Within DFT-r2SCAN, Pb$_{2}$CdRuO$_{6}$ [C2/m] is found to have a volume of 13.5 Å³ per atom. Li$_{2}$ZnS$_{2}$ [P$\bar{4}$m2] was studied in r²SCAN+rVV10, where its volume equals 17.5 Å³ per atom. NbMo4Si3 [C2/m] was studied in DFT-PBE, where its volume equals 14.7 Å³ per atom. Be$_{2}$CrO$_{4}$H [P$\bar{3}$m1] was studied in r²SCAN+rVV10, where its volume equals 7.5 Å³ per atom. Cs2CoO3 [C2/m] was studied in r²SCAN+U, where its volume equals 22.2 Å³ per atom. BaPdTe [F$\bar{4}$3m] was studied in DFT-PBE, where its volume equals 30.7 Å³ per atom. Within r²SCAN+D4, Si$_{3}$I$_{3}$Cl$_{5}$ [P1] is found to have a volume of 35.7 Å³ per atom. CaAl2ThO6 [Pmn21] was studied in DFT-HSE06, where its volume equals 10.4 Å³ per atom. MgNb$_{2}$O$_{4}$ [Pnnm] was studied in DFT-PBE, where its volume equals 11.4 Å³ per atom. NaNi3O6 [Cm] was studied in r²SCAN+U, where its volume equals 11.5 Å³ per atom. MgZrN$_{2}$ [P3m1] was studied in DFT-r2SCAN, where its volume equals 12.7 Å³ per atom. NaAlSiO$_{4}$ [P2$_{1}$3] was studied in DFT-r2SCAN, where its volume equals 14.1 Å³ per atom. In experiments on it, the volume is 14.30 Å³/atom (diffraction). SOCl2 [P21/c] was studied in r²SCAN+D4, where its volume equals 23.8 Å³ per atom. Ba2CrO3I [P4/nmm] was studied in r²SCAN+rVV10, where its volume equals 20.1 Å³ per atom. CrVO(PO$_{4}$) [C2/c] was studied in r²SCAN+rVV10, where its volume equals 10.8 Å³ per atom. Within DFT-r2SCAN, Sr2CaSnSe4 [Cm] is found to have a volume of 29.3 Å³ per atom.